Computed values

r2SCAN gives the La-Rh-Pd-In compound LaRhPdIn2 (space group P4/nmm) a volume of 22 Å³/atom.
HSE06 predicts that the (11-20) surface of RbMgIrCl6 (space group P312) (12.5 Å film) has a surface energy of 0.4 J/m2.
PBEsol gives Ni3PtS4 (space group Fmmm) a volume of 16 Å³/atom.
r2SCAN+D3(BJ) predicts that a two-dimensional (2D) nanosheet of PoSbBr (space group P3m1) (2 layers) (remark: doubtful) has an electron affinity of 6.2 eV.
r2SCAN gives a (010)-oriented surface of ordered CdS0.75Te0.25 (space group Cm) (8.5 Å film) a computed band gap of 2.1 eV.
optB88-vdW predicts that magnesium lanthanum silver silicide (MgLaAgSi2) (space group I-4m2) has a density of states within about 0.4 eV of the Fermi level of 0.407 states/eV per atom.
PBEsol gives Re(Cu) in stannite CZGeSe (space group I-42m) (1 in 8) (remark: doubtful: the moment doesn't fit the electron count, so bands are partly filled on this k-mesh) a computed gap between filled and empty levels of 0.000 eV.
PBEsol predicts that Ni(V) in B2 VRu (1 in 16) has a density of states within about 0.4 eV of the Fermi level of 1.270 states/eV per atom.
HSE06 predicts that neutral Ag(Pb) in cesium silver lead chloride (Cs2AgPbCl6) (space group I4/m) (40-atom cell, from the pure elements) (remark: doubtful: it includes the strain energy of another functional's geometry) has a formation energy of 2.7 eV.
HSE06 predicts that V substituting for Ta (site 1 of 2) in CuTaO3 (space group C2/m) (25% V) has a computed widest gap near the Fermi level of 1.874 eV and a computed gap between filled and empty levels of 1.874 eV. Experimentally, undoped CuTaO3 (R-3c) has a band gap of 2.23 eV (powder, diffuse reflectance).
optB88-vdW predicts that a (100)-oriented surface of Ti-Co compound TiCo (space group Pnma) (13.0 Å film) (remark: doubtful: it includes the strain energy of another functional's geometry) has a surface energy of 2.5 J/m2.
r2SCAN predicts that a (100)-oriented surface of tin platinum oxide (SnPtO4) (space group Cmmm) (13.1 Å film) has a computed band gap of 0.2 eV.